Simulation summary

## Lu$_{2}$ZrO$_{5}$(001) surface in Cmcm, no. 63, slab thickness = 10.7 Å
rev-vdW-DF2 results
electron affinity χ: 1.63 eV

## two-layer pseudowollastonite (calcium metasilicate) in C2/c, no. 15
AM05 results
calculated largest gap near E$_{F}$: 4.925 eV
calculated occupied-unoccupied gap: 4.925 eV

## gallium(III) sulfide in I4$_{1}$md, no. 109
SevenNet-0 (machine-learned potential) results
second-order elastic constant C$_{44}$: 15.64 GPa
polycrystalline Poisson's ratio ν (Hill average): 0.265
v$_{L}$ (polycrystal): 3.842 km/s
transverse acoustic velocity v$_{T}$ in polycrystalline form: 2.171 km/s
Debye temperature from elastic constants: 244.0 K

## NbCr$_{2}$ in I4$_{1}$/amd, no. 141
PBEsol results
DOS near E$_{F}$ (about ±0.4 eV): 1.130 states/eV per atom

## ZrSnPtSe$_{4}$S$_{2}$ in Cm, no. 8
rev-vdW-DF2 results
electron band mass: 0.72 m0

## PtNi$_{4}$CuAl$_{4}$ in Amm2, no. 38
r2SCAN results
lattice parameter a: 3.338 angstrom
b: 3.818 angstrom
unit-cell parameter c: 19.05 angstrom
D$_{calc}$: 8.224 g/cc
average nearest-neighbour interatomic distance: 2.481 angstrom
shortest interatomic contact: 2.418 angstrom

## In2GaAlTe4 in I-42m, (100) surface, 16.6 Å film
N12 results
remark: doubtful: the cells may differ in a second way, such as a distortion that only some of them made, so their differences needn't come from the stated change
electron affinity χ: 4.48 eV

## CaLa$_{3}$Te$_{4}$ in P6$_{3}$/mmc, no. 194, neutral interstitial La, supercell size: 64 atoms, reference: pure elements
HSE06 results
remark: doubtful: it includes the strain energy of another functional's geometry
energy of formation: 2.31 eV

## rhombohedral Ba$_{2}$BiTaO$_{6}$, K incorporated on the Bi sublattice, 1/4 substitution
HSE06 results
remark: doubtful: the run may have ended in a false, metastable or unconverged electronic or spin state
calculated largest gap near E$_{F}$: 3.198 eV
calculated occupied-unoccupied gap: 0.000 eV
measured: Ba2BiTaO6 (R-3): band gap 3.2 eV (film, 40 nm, optical absorption)

## CaZnSn in Cmc2$_{1}$, no. 36
SevenNet-l3i5 (machine-learned potential) results
average volume per atom: 24.3 Å3/atom
measured: CaZnSn (P63mc): volume 23.86 Å³/atom (diffraction)

## CoGa$_{4}$Al in I4/mcm, no. 140, Zn incorporated on the Al sublattice, 1/4 substitution
PBEsol+DMFT results
maximum PM-phase persistent d-shell moment: 0.110 μB
highest instantaneous on-site magnetic moment of the d electrons: 1.350 μB

## Ba$_{3}$Sb$_{2}$P in P$\bar{6}$2m, no. 189, Sn incorporated on the Sb sublattice, 25% Sn substitution
r2SCAN results
lattice parameter a: 9.028 angstrom
unit-cell parameter c: 6.848 angstrom
average nearest-neighbor distance at the doped site: 2.863 angstrom
per-atom volume change ΔV/V$_{0}$: 0.707 %